Computed values

Q: What does r2SCAN give for orthorhombic ScPb2TaO6 in #38?
A: The volume is 14 A^3/atom.

Task: estimate the PBE result for rhombohedral Pb2SnTiO6 in #160 (+2% biaxial strain in the (0001) plane).
Answer: volume 14 A^3/atom

Task: estimate the PBEsol result for trigonal CoNiSn in #156.
Answer: volume 13 A^3/atom
When CoNiSn (P63/mmc) is measured, the volume is 12.76 Å³/atom (diffraction).

Task: estimate the PBE result for cubic Ba2LaSbO6 in #225.
Answer: volume 17 A^3/atom

Q: What does MACE-MPA-0 (machine-learned potential) give for tetragonal TiYAl2O6 in #123?
A: The volume is 10 A^3/atom.

Q: What does MACE-MPA-0 (machine-learned potential) give for A15 Mo3Ga (+2.25% biaxial strain in the (001) plane)?
A: The volume is 16 A^3/atom.
As measured, unstrained Mo3Ga (Pm-3n) has a volume of 15.06 Å³/atom (65 K, diffraction).

Task: estimate the r2SCAN result for beta-Ti.
Answer: volume 17 A^3/atom
When it is measured, the volume is 17.68 Å³/atom (298 K, diffraction).

Q: What does optB88-vdW give for orthorhombic AuInClBr in #38?
A: The volume is 26 A^3/atom.

Q: What does PBEsol give for monoclinic NiAlF5 in #12?
A: The volume is 11 A^3/atom.

Task: estimate the PBE result for GaAl2N3 in Cm (Cm order with 39% unlike pairs).
Answer: volume 11 A^3/atom

Task: estimate the r2SCAN+rVV10 result for cubic ordered Zn0.25Cd0.75O in #215 (+0.5% biaxial strain in the (001) plane).
Answer: volume 15 A^3/atom

Task: estimate the LDA result for orthorhombic Mo2VReS8 in #25 (+3% biaxial strain in the (010) plane).
Answer: volume 17 A^3/atom

Q: What does r2SCAN give for monoclinic Hf2Ti5IrSi8 in #6?
A: The volume is 15 A^3/atom.

Task: estimate the PBEsol result for body-centered cubic Au.
Answer: volume 17 A^3/atom
Experiment gives Au (Fm-3m) a volume of 16.88 Å³/atom (293 K, diffraction).

Task: estimate the PBE result for orthorhombic ordered In0.8Ga0.2Sb in #44 (+1.2% uniaxial strain along [001]).
Answer: volume 35 A^3/atom

Task: estimate the PET-MAD-S 1.6 (machine-learned potential) result for rhombohedral HfZr2Al2N5 in #166.
Answer: volume 11 A^3/atom